{"compound": "AuInSe₂", "space_group": "P3m1", "method": "PBE", "remark": "doubtful", "mean Fermi velocity [10⁵ m/s]": 3.420}
{"compound": "BiCuSeO", "space_group": "P4/nmm", "method": "HSE06", "theoretical smallest direct gap [eV]": 1.199}
{"compound": "Heusler Rh2CuSn", "space_group": "Fm-3m", "system": "+2.4% biaxial strain in the (001) plane", "method": "r2SCAN", "density of states within about 0.2 eV of the Fermi level [states/eV per atom]": 0.358, "mean Fermi velocity [10⁵ m/s]": 5.666, "energy relative to the unstrained cell [meV/atom]": 9.893, "mean in-plane stress, positive in tension [GPa]": 4.824}
{"compound": "SnGeSiSe₆", "space_group": "P2", "method": "HSE06@PBE", "theoretical band gap [eV]": 1.1}
{"compound": "ZrWC", "space_group": "Fmmm", "method": "r²SCAN+rVV10", "remark": "doubtful: it includes the strain energy of another functional's geometry", "energy relative to the Ima2 order [meV/atom]": -13.81}
{"compound": "Te₂V₂O₉", "space_group": "Fdd2", "method": "MACE-MPA-0 (machine-learned potential)", "volume [Å³/atom]": 14, "expt.": "volume 13.21 Å³/atom (diffraction)"}
{"compound": "PbSi₂", "space_group": "P3m1", "system": "with the lattice vectors of SnSi₂", "method": "PBE", "density of states within about 0.4 eV of the Fermi level [states/eV per atom]": 0.278}
{"compound": "IrNi₂Cu₂Al₅", "space_group": "Cm", "system": "+1% (001) biaxial strain", "method": "PBE", "volume [Å³/atom]": 14}
{"compound": "HfTaNbC₃", "space_group": "P3̄m1", "system": "ordering with P3̄m1 symmetry, 33% of pairs unlike", "method": "PW91", "remark": "doubtful: it includes the strain energy of another functional's geometry", "energy of formation [eV/atom]": -0.8}
{"compound": "PbGe₇", "space_group": "P3m1", "method": "PBEsol", "volume [Å³/atom]": 25}
{"compound": "SbBN2", "space_group": "C2/m", "system": "+2.4% biaxial strain in the (100) plane, other dimensions held", "method": "B3LYP", "theoretical smallest direct gap [eV]": 1.942}
{"compound": "Pt3Cu5", "space_group": "P2/m", "method": "SevenNet-0 (machine-learned potential)", "lowest optical phonon at the zone centre (negative if imaginary) [cm⁻¹]": 37.69}